First-principles data

Sb_W in hexagonal NbWSe₄ in P6̄m2 (sublattice concentration 1/4) was studied in r2SCAN+D3(BJ), where its length of lattice vector a equals 3.471 angstrom, its unit cell dimension c equals 12.79 angstrom, its average distance from the dopant site to its 6 nearest neighbors equals 2.699 angstrom and its lattice volume change on a per-atom basis equals 4.599 %.
Within PET-OMat-S (machine-learned potential), neutral V_Si in B20 osmium monosilicide (Si-rich limit, 32-atom supercell) is found to have an energy of formation of 2.43 eV.
A nanosheet of monoclinic ordered GeS₀.₅Se₀.₅ in P2₁/m (N = 2 layers) was studied in rVV10, where its calculated direct gap Eg,dir equals 1.339 eV. Measurements on bulk GeS0.5Se0.5 (alloy, Pnma) find a smallest direct gap of 1.38 eV (polarised absorption and photoreflectance).
Within r2SCAN+rVV10, SrCaPb6 in P4/mmm (remark: doubtful: it includes the strain energy of another functional's geometry) is found to have a ΔE_mix vs. Pm3̄m SrPb₃ and Pm3̄m CaPb₃ of -0.162 meV/atom.
Within PBE, Sc3AlN4 in P21/m is found to have an E_f of -1.67 eV atom⁻¹.
a (010)-oriented monoclinic HfZr₅N₆ surface in C2/m (14.5 Å thick film) was studied in PBEsol, where its surface energy σ equals 2.84 J m-2.
Within EAM (force field), tetragonal Fe₂PtPd in P4/mmm is found to have a lowest q = 0 optical phonon frequency ν_opt (minus sign if imaginary) of 90.54 cm-1.
MoPb2 in P6422 was studied in PBEsol (remark: doubtful), where its Voigt–Reuss–Hill shear modulus equals 44.91 GPa, its modulus of elasticity (Hill average) equals 118.0 GPa, its C11 equals 149.8 GPa, its C12 equals 73.83 GPa, its C13 equals 76.01 GPa and its C33 equals 216.3 GPa.
spinel Sc₂MnSe₄ was studied in HSE06, where its calculated largest energy gap near the Fermi level equals 1.449 eV, its calculated HOMO-LUMO energy gap ΔEHL equals 1.449 eV and its largest local magnetic moment (spin contribution) equals 4.471 Bohr magnetons. As measured, it has an ordered moment of 3.57 μB (for Mn, 1.25 K, neutron powder diffraction).
A slab model of the (111) surface of Ru (ruthenium metal) (thickness ≈ 13 Å) was studied in PBEsol, where its electron work function equals 5.14 eV.
Within PBE, geikielite (MgTiO3) in R-3 is found to have an E_f of -2.95 eV atom⁻¹. In the lab, it shows a formation enthalpy of -1573.6 kJ/mol.
a (100)-oriented tetragonal Cd₂ZnS₂Se surface in I4̄m2 (4.1 Å thick film) was studied in PBEsol+D3, where its ionization potential (IP) equals 5.71 eV.